- monoclinic zirconium titanate (ZrTiO4) in C2/m, (100) face, 10.1 Å thin film: DFT-PBEsol calculated Eg 2.00 eV [expt.: bulk ZrTiO4 (alloy, Pbcn): band gap 3.65 eV (diffuse reflectance at room temperature)]
- orthorhombic SnSSe in Imma: HSE06@PBE calculated Eg 1.10 eV [expt.: SnSSe (alloy, P-3m1): band gap 1.59 eV (nanostructure, diffuse reflectance)]
- aluminum arsenide (AlAs): DFT (LDA) calculated Eg 1.32 eV [expt.: band gap 2.16 eV]
- antifluorite lithium sulphide, (110) face, 6.0 Å thin film: HSE06@PBE calculated Eg 4.12 eV